Simulation summary

At the HSE06+D3(BJ) level, P_S (1-fold site) in Bi2OS2 in P4/nmm (P doping level: 25%) (remark: doubtful: the run may have ended in a false, metastable or unconverged electronic or spin state) shows a calculated largest energy gap near the Fermi level of 0.740 eV, a net spin magnetic moment per cell of 0.111 Bohr magnetons and a maximum local spin moment of 0.049 Bohr magnetons. Experimentally, Bi2OS2 (P4/nmm) has an optical gap of 0.99 eV (from a Tauc plot that assumes a direct transition, at an unstated temperature, by diffuse reflectance, on a powder).
At the r²SCAN level, wurtzite BeO in P6_3mc shows an energy at which optical absorption first reaches 10 per micrometre of 8.746 eV, an optical reflectivity at a wavelength of 589 nm of 6.535 %, a n at 589 nm of 1.687, an Im(ñ) at 589 nm of 0.000, a n at 193 nm of 1.813 and an Im(ñ) at 193 nm of 0.000. In the lab, it shows a refractive index of 1.719 (bromellite (wurtzite type), at 589 nm).
According to PBEsol, GaPdZr2 in P4/mmm has a calculated energy gap of 0.00 eV.
At the MS1 level, V_Ru⁰ in AgRuCa2O6 in R3 (40-atom simulation cell) shows a net spin magnetic moment per cell of 2 Bohr magnetons and a maximum local spin moment of 0.580 Bohr magnetons.
At the HSE06 level, AgAu5Sc6 in Cmmm shows a DOS near EF (about ±0.4 eV) of 0.514 states/eV per atom.
At the r²SCAN level, Cu substituting for Zn in HfZnAl2 in P4/mmm (1 in 8) shows an a-axis lattice constant of 4.043 Å, a c of 3.983 Å, a ⟨dNN⟩ (dopant site, 12-fold coordination) of 2.818 Å and a relative change in volume per atom of -0.420 %.
At the r2SCAN-L level, Y3La5Sb8 in R-3m shows a calculated gap between the highest occupied and lowest unoccupied levels of 0.000 eV.
At the HSE06 level, Al2AgAu2Ca in P-3m1 (remark: doubtful: it includes the strain energy of another functional's geometry) shows a formation energy from the elements of -0.51 eV/atom.
At the PBEsol level, GaIn2P3 in Cm shows a formation energy from the elements of -0.25 eV/atom.
At the optB86b-vdW level, YHfSb in P4/nmm shows a DOS near EF (about ±0.2 eV) of 0.824 states/eV per atom.
At the r²SCAN level, Al2Ga3InN4P2 in C2 shows a mixing energy relative to Ga2AlN2P and In2AlN2P in the Imm2 structure of 8.406 meV/atom.
According to HSE06, Sn4S3SeTe4 in Cm has a DOS near EF (about ±0.4 eV) of 0.222 states/eV per atom.
According to r²SCAN, Mo2VNbB4 in Amm2 has a DOS near EF (about ±0.4 eV) of 0.402 states/eV per atom.
According to HSEsol+SOC, the (11-20) surface of Ga3AlN4 in R3m (4.7 Å film) has an electron affinity (EA) of 3.70 eV.
According to vdW-DF2, Au substituting for Ti in B11 TiAg in P4/nmm (1 in 16) has a DOS near EF (about ±0.4 eV) of 0.713 states/eV per atom.
At the PBEsol level, theta-TaN in P-6m2 shows a DOS near EF (about ±0.4 eV) of 0.064 states/eV per atom.